Task: estimate the PBEsol result for BaB<sub>2</sub>S<sub>4</sub> (Cc, #9).
Answer: length of lattice vector a 6.631 Å, length of lattice vector b 15.60 Å, c-axis lattice parameter 6.001 Å, mass per unit volume 3.288 g/cm^3, avg. NN distance r<sub>NN</sub> 2.028 Å and cell angle beta (conventional cell) 110.8 deg
Experiment gives it a = 6.646, b = 15.7, c = 6.031 Å (diffraction structure determination, on the paper's own axes).

Q: What does GW (G0W0@PBE) give for ordered Rb<sub>0.5</sub>K<sub>0.5</sub>Cl (P4/mmm, #123)?
A: The calculated smallest valence-to-conduction band gap at the same k-point is 7.524 eV.

Q: What does PBE give for Cu<sub>2</sub>FeSn (Amm2, #38) (external pressure of 6 GPa)?
A: The net magnetic moment μ is 0.5 Bohr magnetons per atom.

Task: estimate the r2SCAN+rVV10 result for MAX-phase Nb<sub>2</sub>GaC.
Answer: DOS within ~0.2 eV of E<sub>F</sub> 0.418 states/eV per atom

Task: estimate the rev-vdW-DF2 result for MnBi<sub>2</sub>Se<sub>2</sub>Te<sub>2</sub> (R3m, #160) (biaxial ε<sub>∥</sub> = -2%, (0001) plane).
Answer: (0001) out-of-plane strain 2.111 %

Q: What does PBEsol give for ordered Ca<sub>0.5</sub>Sr<sub>0.5</sub>O<sub>2</sub> (I422, #97) (-1.5% [001] uniaxial strain)?
A: The cell volume per atom is 12 Å³/atom.

Task: estimate the TPSS result for ordered InTe<sub>0.5</sub>Se<sub>0.5</sub> (R3m, #160).
Answer: calculated smallest valence-to-conduction band gap at the same k-point 0.181 eV

Q: What does MACE-MPA-0 (machine-learned potential) give for SrPbSn<sub>2</sub>O<sub>6</sub> (P4/mmm, #123)?
A: The G<sub>VRH</sub> is 81.79 GPa, the VRH Young's modulus is 205.5 GPa, the single-crystal elastic constant C11 is 260.8 GPa, the single-crystal elastic constant C12 is 80.32 GPa, the single-crystal elastic constant C13 is 80.13 GPa and the single-crystal elastic constant C33 is 262.9 GPa.

Task: estimate the PBE result for HfWN2 (P-6m2) (-0.8% uniaxial strain along [0001]) (remark: without LO-TO splitting).
Answer: highest phonon wavenumber at q = 0 (without LO–TO splitting) 581 1/cm

Task: estimate the PBEsol result for Cd<sub>3</sub>InAlO<sub>6</sub> (R3m, #160).
Answer: enthalpy of formation -1.4 eV/atom

Task: estimate the LDA result for cuprite-type Ag<sub>2</sub>O (remark: doubtful).
Answer: single-crystal elastic constant C11 97.19 GPa and single-crystal elastic constant C12 96.62 GPa

Task: estimate the PBEsol+U result for B2 ScAg (Pm-3m).
Answer: DOS within ~0.2 eV of E<sub>F</sub> 0.845 states/eV per atom

Task: estimate the r2SCAN+D3(BJ) result for CuSn<sub>2</sub>ZnO<sub>4</sub> (P4mm, #99) (external pressure of 1 GPa).
Answer: length of lattice vector a 3.801 Å, c-axis lattice parameter 7.662 Å, mass per unit volume 6.457 g/cm^3, avg. NN distance r<sub>NN</sub> 2.031 Å, min. O–1NN distance 1.931 Å and longest O bond length in the first coordination shell 2.184 Å

Q: What does PBE+D3(BJ) give for WMoS<sub>2</sub>Se<sub>2</sub> (P3m1, #156)?
A: The cell volume per atom is 18 Å³/atom.

Task: estimate the PBE result for TaSi (I4<sub>1</sub>md, #109).
Answer: compression modulus 169 GPa

Task: estimate the r2SCAN result for ZrSiO<sub>4</sub> (I4<sub>1</sub>/amd, #141).
Answer: harmonic mean of the directional hole effective masses 2.394 m0

Q: What does PBE+D3 give for K3Na3Cu6As4 (Cm) (remark: doubtful: it includes the strain energy of another functional's geometry)?
A: The enthalpy of formation is -0.3 eV/atom.

Task: estimate the PBEsol+D3(BJ) result for Al<sub>3</sub>AsP<sub>2</sub> (P3m1, #156).
Answer: enthalpy of formation -0.5 eV/atom

Task: estimate the PBEsol result for RuNiSi<sub>2</sub> (P4/mmm, #123).
Answer: calculated band gap E<sub>g</sub> 0.0 eV

Q: What does LDA give for B20 CoSi (P213)?
A: The longitudinal wave velocity of the polycrystalline aggregate is 7.884 km/s, the v<sub>t</sub> (polycrystal) is 4.404 km/s and the Θ<sub>D</sub> (elastic) is 669.6 K.
As measured, CoSi (P213) has a Debye temperature of 625 K (B20, from elastic constants).

Q: What does revPBE give for fcc Au?
A: The cell volume per atom is 19 Å³/atom.
When it is measured, the volume is 16.96 Å³/atom (diffraction).

Task: estimate the rev-vdW-DF2 result for Pb2ZrTiO6 (P4mm) (-2% biaxial strain in the (100) plane) (remark: doubtful).
Answer: electron effective mass m* 0.43 m0

Q: What does r2SCAN give for Fe<sub>3</sub>CoPt<sub>3</sub>Ni<sub>5</sub> (Pmm2, #25) (remark: doubtful: it includes the strain energy of another functional's geometry)?
A: The enthalpy of formation is -0.2 eV/atom.

Task: estimate the PBE result for ZrHfMn (Imma, #74).
Answer: mass per unit volume 9.729 g/cm^3, avg. NN distance r<sub>NN</sub> 2.707 Å, length of lattice vector a 5.294 Å, length of lattice vector b 5.981 Å, c-axis lattice parameter 7.001 Å and average Hf-site bond length (12 nearest neighbors) 2.950 Å

Q: What does LDA give for Ta3IrO8 (P2/m)?
A: The cell volume per atom is 11 Å³/atom.

Task: estimate the PBE result for Sc<sub>3</sub>Y<sub>2</sub>Al<sub>3</sub>N<sub>8</sub> (Cm, #8) (biaxial ε<sub>∥</sub> = -2.4%, (010) plane).
Answer: calculated smallest valence-to-conduction band gap at the same k-point 0.997 eV

Q: What does HSE06@PBE give for Cd3ZnS2Se2 (Pm) (-0.75% uniaxial strain along [010])?
A: The calculated band gap E<sub>g</sub> is 1.4 eV.

Q: What does PBE give for TaV<sub>2</sub>MoSe<sub>6</sub> (R3, #146) (biaxial ε<sub>∥</sub> = +2.25%, (0001) plane) (remark: doubtful)?
A: The DOS within ~0.2 eV of E<sub>F</sub> is 0.459 states/eV per atom, the largest local magnetic moment (spin contribution) is 1.946 Bohr magnetons, the ΔE vs. the undeformed cell is 4.277 meV/atom and the mean in-plane stress (negative in compression) is 1.518 GPa.

Q: What does r2SCAN give for cubic BaTiO<sub>3</sub> ((001) biaxial strain, ε<sub>∥</sub> = +2.4%, ε<sub>⊥</sub> = 0)?
A: The avg. NN distance r<sub>NN</sub> is 2.190 Å, the min. Ba–1NN distance is 2.861 Å and the longest Ba bond length in the first coordination shell is 2.895 Å.

Q: What does SevenNet-0 (machine-learned potential) give for CoAg (P-6m2) (-1.2% uniaxial strain along [1-100])?
A: The ΔE vs. the undeformed cell is 0.965 meV/atom and the σ<sub>uniaxial</sub> (tensile > 0) is -1.750 GPa.

Q: What does MACE-MPA-0 (machine-learned potential) give for FeCo6Pt7 (P4/mmm) (-1.5% biaxial strain in the (001) plane)?
A: The cell volume per atom is 13 Å³/atom.

Q: What does SevenNet-l3i5 (machine-learned potential) give for Cu<sub>4</sub>AlVO<sub>8</sub> (P2/m, #10) (remark: without LO-TO splitting)?
A: The highest phonon wavenumber at q = 0 (without LO–TO splitting) is 675 1/cm.